Calculated properties

ScMn4Al8 (I4/mmm) / DFT (PBEsol) / a-axis length: 8.636 angstrom / c: 4.873 angstrom / mass density: 4.391 g/cm³ / mean nearest-neighbour distance: 2.540 angstrom / minimum distance from Al to its nearest neighbors: 2.497 angstrom / first-shell Al bond distance (max.): 3.143 angstrom [lab value: a = 8.773, c = 5.063 Å (diffraction)]
LaZnPO (P4/nmm) / SevenNet-0+D3(BJ) (machine-learned potential) / GH: 37.89 GPa / Young's modulus E in the Hill approximation: 98.12 GPa / elastic modulus C11: 142.2 GPa / elastic modulus C12: 65.54 GPa / elastic modulus C13: 54.39 GPa / elastic modulus C33: 99.27 GPa
CaCo2TiO6 (R32) / BLYP / calculated electronic band gap: 0.19 eV
AsSbSeTe2, two-dimensional structure / DFT (PBE) / ionization energy: 4.95 eV
Ni3Cd3AlAs (Pmm2), at 7.5 GPa / DFT (PBEsol) / mean atomic volume: 14.4 Å3/atom
HfNb2TiC4 (R3m) / DFT-LDA / calculated electronic band gap: 0.00 eV
ordered Hf0.2Zr0.8O2 (I4/m), biaxial ε∥ = +1%, (100) plane / HSE06 hybrid DFT / calculated electronic band gap: 4.83 eV
CuSnO2 (P4mm) / PBE+D3(BJ) / mass density: 5.728 g/cm³ / mean nearest-neighbour distance: 2.029 angstrom / a-axis length: 3.837 angstrom / Cu-site bond length averaged over the 4 nearest neighbours: 1.950 angstrom
D022 TiAl3 (I4/mmm), -1.6% uniaxial strain along [110] / PET-OMat-S (machine-learned potential) (remark: without LO-TO splitting) / highest optical phonon frequency at Γ: 365 cm^-1
GaS, two-dimensional structure / PET-OMat-S (machine-learned potential) (remark: without LO-TO splitting) / highest optical phonon frequency at Γ: 345 cm^-1
rock-salt PbSe (Fm-3m) / vdW-DF-cx / bulk elastic modulus: 52 GPa [lab value: bulk modulus 48.5 GPa]
TaSiCSn (Cm), at 0.5 GPa / DFT (PBEsol) / calculated electronic band gap: 0.00 eV
RbLaS2 (R-3m), +1% biaxial strain in the (0001) plane / HSE06@PBE / calculated minimum direct band gap: 3.885 eV
Ba3Al3SiGe2 (R32) / DFT (PBE) / electronic density of states near the Fermi level (within about 0.2 eV): 0.563 states/eV per atom
TaNbO5 (C2/m), -1% axial strain in the [010] direction / DFT (PBE) / first-shell Nb bond distance (max.): 2.244 angstrom / mean transverse normal strain: 0.210 %
CrH2 (I4/mmm) / r2SCAN meta-GGA (remark: doubtful: it relaxed to a cell whose proportions differ from the given one's by over 8%) / mean atomic volume: 6.7 Å3/atom
HfSiO4 (P2) / AM05 / average electron effective mass: 1.93 m0
Mg3ZnO4 (Pm-3m), +0.5% uniaxial strain along [110] / DFT (PBE) / mass density: 4.294 g/cm³ / mean nearest-neighbour distance: 2.132 angstrom / minimum distance from Zn to its nearest neighbors: 2.132 angstrom / first-shell Zn bond distance (max.): 2.141 angstrom / mean transverse normal strain: -0.110 %
PbZr3C2Ge2 (Cmm2) / r2SCAN meta-GGA / E_f: 0.04 eV atom⁻¹
MgH2O2, sheet / rSCAN / ionization energy: 4.88 eV
rutile TiO2 (P42/mnm), +3% uniaxial strain along [001], other dimensions held / DFT (PBEsol) / lowest zone-center optical phonon frequency (negative if imaginary): -147.0 cm^-1 / average electronic part of the relative permittivity: 8.184 / polarization-averaged long-wavelength refractive index: 2.861 [lab value: unstrained TiO2 (rutile, P42/mnm): electronic permittivity 7.37 (weighted mean over directions), refractive index 2.903 (at 589 nm, higher of two principal indices)]
SiGe (Cm), -1.5% uniaxial strain along [100] / DFT (PBEsol) / energy difference ΔE with respect to the unstrained lattice: 2.632 meV/atom / uniaxial stress (+ tensile, − compressive): -2.422 GPa
ZrSSe, sheet / PBE+SOC / ionization energy: 5.69 eV
ordered Mg0.5Zn0.5SnO3 (R3) / SevenNet-0 (machine-learned potential) / elastic modulus C44: 38.55 GPa
SrPbZr2O6 (Pmm2), at 2.5 GPa / DFT (PBE) (remark: doubtful) / average electron effective mass: 1.22 m0
rock salt AlN, +1.2% shear, axes [001] and [110] / DFT (PBEsol) / energy difference ΔE with respect to the unstrained lattice: 1.155 meV/atom / τ: 3.731 GPa
Fe5Ni (Cmmm) / PW91 / electronic density of states near the Fermi level (within about 0.2 eV): 0.873 states/eV per atom / spin polarisation of the electronic states near the Fermi level: -52.85 % / maximum atom-resolved spin moment: 2.645 μB
TlCuO (Cmcm) / DFT (PBEsol) (remark: doubtful: the gap is so narrow that the bands may be inverted) / average electron effective mass: 0.13 m0
ordered Cd0.5Zn0.5O (P3m1) / SevenNet-0 (machine-learned potential) (remark: without LO-TO splitting) / highest optical phonon frequency at Γ: 505 cm^-1
ordered In0.5Ga0.5P0.5As0.5 (I212121), -0.5% axial strain in the [010] direction / DFT (PBE) (remark: doubtful: the gap is so narrow that the bands may be inverted) / hole conductivity effective mass (directional harmonic mean): 0.051 m0
Sm-type Li, -1% axial strain in the [0001] direction / MEAM (force field) / lowest zone-center optical phonon frequency (negative if imaginary): 107.3 cm^-1
fcc W / r2SCAN+rVV10 (remark: doubtful: the cell is unstable against strain in DFT) / elastic modulus C11: 12.60 GPa / elastic modulus C12: 464.1 GPa / elastic modulus C44: -210.5 GPa